First-principles data

GGA-PBEsol run on CuTa2O6 (space group Immm), Ag incorporated on the Cu sublattice (site 2 of 2), substituted fraction x = 1/4 (remark: doubtful: the cell isn't fully relaxed) finished: calculated widest gap near the Fermi level = 1.079 eV, calculated gap between filled and empty levels = 0.000 eV; vs experiment: undoped CuTa2O6 (phase not stated): band gap = 2.4 eV
r²SCAN run on BiO2 (space group P-1) finished: calculated widest gap near the Fermi level = 1.644 eV, calculated gap between filled and empty levels = 1.644 eV; vs experiment: BiO2 (C2/c): optical gap = 2.0 eV (at an unstated temperature)
ωB97X run on ordered Sr1.25Ca0.75Si (space group Pm) finished: calculated widest gap near the Fermi level = 4.507 eV, calculated gap between filled and empty levels = 4.507 eV
r²SCAN run on ordered Mg0.625Zn0.375O (space group F222), neutral F interstitial, 32 atoms/cell finished: calculated widest gap near the Fermi level = 1.675 eV, calculated gap between filled and empty levels = 1.675 eV
r²SCAN run on Y2Sc3GaN6 (space group C2/m), Zr incorporated on the Sc sublattice (site 1 of 2), 16.7% Zr substitution finished: calculated widest gap near the Fermi level = 0.798 eV, calculated gap between filled and empty levels = 0.000 eV
LDA run on CaPdO3 (space group P6322), neutral Ca interstitial, 30-atom cell finished: calculated widest gap near the Fermi level = 0.878 eV, calculated gap between filled and empty levels = 0.000 eV
PBE0-1/3 run on KAuSe2 (space group P4/mbm), neutral Se vacancy, 32 atoms/cell finished: calculated widest gap near the Fermi level = 1.462 eV, calculated gap between filled and empty levels = 1.462 eV
DSH run on Y2TaNbO8 (space group Cm), vanadium incorporated on the Ta sublattice, substituted fraction x = 1/4 finished: calculated widest gap near the Fermi level = 6.046 eV, calculated gap between filled and empty levels = 6.046 eV
rev-vdW-DF2 run on Ge3Si13 (space group Pmm2) finished: calculated widest gap near the Fermi level = 0.592 eV, calculated gap between filled and empty levels = 0.592 eV
HSE run on bixbyite Y2O3, Ru incorporated on the Y sublattice (site 1 of 2), substituted fraction x = 1/16 (remark: doubtful) finished: calculated widest gap near the Fermi level = 2.477 eV; vs experiment: undoped Y2O3 (cubic, Ia-3): band gap = 5.6 eV
HSE run on CuHgF5 (space group P-1), Br substituting for F (next to 2 Cu), 1 in 20 (remark: doubtful) finished: calculated widest gap near the Fermi level = 1.981 eV
HSE run on tausonite (SrTiO3), Zr incorporated on the Sr sublattice, substituted fraction x = 1/8 (remark: doubtful: the cell's symmetry or starting geometry may have kept it from a lower structure) finished: calculated widest gap near the Fermi level = 3.233 eV, calculated gap between filled and empty levels = 0.000 eV, net spin moment of the cell = 2 μB, largest spin moment on one atom = 0.413 μB; vs experiment: undoped SrTiO3 (Pm-3m): band gap = 3.2 eV (bulk)
rSCAN run on Pb2HfTiO6 (space group Cm), neutral O vacancy (site 1 of 4), 30 atoms/cell finished: calculated widest gap near the Fermi level = 1.668 eV, calculated gap between filled and empty levels = 0.902 eV
TASK run on MgCd3Sn2O6 (space group Pm), Sb incorporated on the Sn sublattice (site 2 of 2), substituted fraction x = 1/8 finished: calculated widest gap near the Fermi level = 1.051 eV, calculated gap between filled and empty levels = 0.000 eV
r²SCANh run on Sn2Pt2S5Se3 (space group P3m1) finished: calculated widest gap near the Fermi level = 1.085 eV, calculated gap between filled and empty levels = 1.085 eV
HSE run on B3Si (space group Imma), O incorporated on the B sublattice (site 2 of 4), substituted fraction x = 1/48 finished: calculated widest gap near the Fermi level = 1.044 eV, calculated gap between filled and empty levels = 0.000 eV; vs experiment: undoped B3Si (Imma): band gap = 2.0 eV (diffuse reflectance)
HSE run on Cs2MnCl4 (space group C2/m), Cu incorporated on the Mn sublattice, substituted fraction x = 1/4 finished: calculated widest gap near the Fermi level = 3.466 eV, net spin moment of the cell = 4 μB, largest spin moment on one atom = 4.508 μB
B3LYP run on Hg3Zn3Se2Te4 (space group Cm), neutral Se vacancy (site 1 of 2), 36 atoms/cell finished: calculated widest gap near the Fermi level = 1.456 eV, calculated gap between filled and empty levels = 1.456 eV
HSE run on Li3TaO4 (space group P2/c), Mg incorporated on the Li sublattice (site 3 of 3), substituted fraction x = 1/12 finished: calculated widest gap near the Fermi level = 4.878 eV, calculated gap between filled and empty levels = 0.167 eV, net spin moment of the cell = 1 μB, largest spin moment on one atom = 0.296 μB; vs experiment: undoped Li3TaO4 (alloy, Fm-3m): band gap = 4.65 eV
HSE run on zinc-blende BeSe (space group F-43m), Co substituting for Be, 1 in 16 finished: calculated widest gap near the Fermi level = 2.859 eV, calculated gap between filled and empty levels = 2.859 eV, net spin moment of the cell = 3 μB, largest spin moment on one atom = 2.529 μB; vs experiment: undoped BeSe (F-43m): band gap = 4.2 eV
HSE run on Ta2O5 (space group Pmmn), Si incorporated on the O sublattice (site 1 of 3), 10% Si substitution finished: calculated widest gap near the Fermi level = 0.520 eV, calculated gap between filled and empty levels = 0.000 eV; vs experiment: undoped Ta2O5 (Amm2): band gap = 4.0 eV (powder, diffuse reflectance)
HISS run on BaZrGeO5 (space group C2/c), neutral Ba vacancy, 32 atoms/cell finished: calculated widest gap near the Fermi level = 3.422 eV, calculated gap between filled and empty levels = 2.697 eV, net spin moment of the cell = 2 μB, largest spin moment on one atom = 0.526 μB
HSE03 run on hexagonal Ga2S3 (space group P6_1), As incorporated on the S sublattice (site 1 of 3), substituted fraction x = 1/18 finished: calculated widest gap near the Fermi level = 1.302 eV, net spin moment of the cell = 1 μB, largest spin moment on one atom = 0.376 μB; vs experiment: undoped Ga2S3 (α, monoclinic, Cc): optical gap = 3.44 eV
r²SCAN run on Cu2CdSiS4 (space group Pmn2_1), Hg incorporated on the Cd sublattice, substituted fraction x = 1/4 finished: calculated widest gap near the Fermi level = 1.144 eV, calculated gap between filled and empty levels = 1.144 eV; vs experiment: undoped Cu2CdSiS4 (wurtz-stannite, Pmn21): band gap = 2.45 eV (300 K, indirect)